Calculated properties

crystal	space group	theory	remark	result	expt.
hexagonal HfIr3B4	P63/m	DFT-PBE	-	mean atomic volume 11.0 Å³/atom	volume 10.75 Å³/atom (diffraction)
orthorhombic NaSiBO4	Pca21	PBE0	-	DFT-PBE0 energy gap E_g 8.36 eV	-
orthorhombic LiMn2Cr2O8	Imm2	DFT-r2SCAN	-	ρ 4.29 g/cm³; E_hull (compound itself excluded from the hull) 69 meV/atom; E_coh 5.05 eV per atom	-
rhombohedral AgNbCl6	R3	vdW-DF-cx	-	net spin moment 0.00 μ_B/atom	-
TaTe2	R3m	r2SCAN+rVV10	-	ρ 8.76 g/cm³; D(E_F) 0.46 per eV per atom	TaTe2 (monoclinic, C2/m): density 9.16 g/cm³
monoclinic AgGaSiSe4	Pc	r2SCAN+rVV10	-	formation enthalpy -0.52 eV per atom	-
trigonal Hg2MnBr6	P-31m	r2SCAN+rVV10	-	theoretical bandgap 1.67 eV	-
orthorhombic Ba5PdInPb	Fmmm	DFT-r2SCAN	-	mean atomic volume 41.6 Å³/atom	-
monoclinic Na2NiSe2	C2/m	r2SCAN+rVV10	-	net spin moment 0.00 μ_B/atom	-
orthorhombic LiGe2N3	Cmc21	DFT-HSE06	-	theoretical E_g^dir 4.43 eV; ρ 4.88 g/cm³	optical gap 3.9 eV (at room temperature, by diffuse reflectance, on a powder)
monoclinic K2HgFe2O5	P2/c	r2SCAN+U	-	formation enthalpy -1.47 eV per atom	-
rhombohedral MgBe3SiC3	R3m	DFT-r2SCAN	-	mean atomic volume 8.7 Å³/atom	-
monoclinic LaYNiZn3	Cm	DFT-PBE	-	ρ 6.57 g/cm³; E_coh 3.11 eV per atom; D(E_F) 0.68 per eV per atom	-
tetragonal CaMgMn2Ge2	P4mm	DFT-r2SCAN	-	formation enthalpy -0.44 eV per atom	-
cubic KAuBr2	Pa-3	DFT-r2SCAN	-	mean atomic volume 33.7 Å³/atom	-
monoclinic Be2MnO3	Cc	r2SCAN+U	-	ρ 3.90 g/cm³; E_hull (compound itself excluded from the hull) 112 meV/atom	-
cubic LiRu2O4	Fd-3m	DFT-r2SCAN	-	net spin moment 0.43 μ_B/atom	-
KNaSc2Te4	R-3m	DFT-r2SCAN	-	clamped-ion permittivity ε_∞ computed with the r2SCAN functional 7.53	-
orthorhombic Be2MnI6	Ibam	r2SCAN+U+rVV10	-	formation enthalpy -0.67 eV per atom	-
Ti2SnB	R-3m	DFT-r2SCAN	-	theoretical bandgap 0.00 eV	-
rhombohedral RbSmS2	R-3m	DFT-HSE06	4f levels left out	theoretical bandgap 3.07 eV	-
cubic NaOs2O6	Fm-3m	DFT-r2SCAN	-	ρ 7.68 g/cm³; E_coh 5.06 eV per atom; D(E_F) 0.30 per eV per atom	-
monoclinic V3Re3Os2B4	Pm	DFT-r2SCAN	-	shear modulus 178 GPa; modulus of elasticity 456 GPa	-
cubic Mn5Pt3Sb4	P-43m	DFT-PBE	-	ρ 9.52 g/cm³; E_hull (compound itself excluded from the hull) 88 meV/atom; E_coh 4.14 eV per atom; D(E_F) 0.34 per eV per atom	-
trigonal Ni2PdO3	P-3m1	DFT-r2SCAN	-	net spin moment 0.00 μ_B/atom	-
CrVO4-type TiSiO4	-	DFT-r2SCAN	-	theoretical E_g^dir 2.20 eV	-
hexagonal KMg2Au3	P6/mmm	DFT-r2SCAN	-	mean atomic volume 22.6 Å³/atom	-
tetragonal YB2C2	P4/mbm	derived from the RPA on formation and cohesion (on PBEsol's orbitals)	-	gravimetric heat of formation (RPA, exothermic positive) 1.959 kJ/g	-
LiScMg2	Fm-3m	DFT-r2SCAN	-	ρ 1.89 g/cm³; E_hull (compound itself excluded from the hull) 108 meV/atom; E_coh 2.20 eV per atom; D(E_F) 0.72 per eV per atom	-
orthorhombic YbPtIn2	Cmcm	DFT-r2SCAN	-	formation enthalpy -0.84 eV per atom	-
rhombohedral Ca4FeO5	R-3m	r2SCAN+rVV10	-	mean atomic volume 12.7 Å³/atom	-
hexagonal Cs2Pd3Bi7	P6mm	DFT-r2SCAN	-	formation enthalpy -0.32 eV per atom	-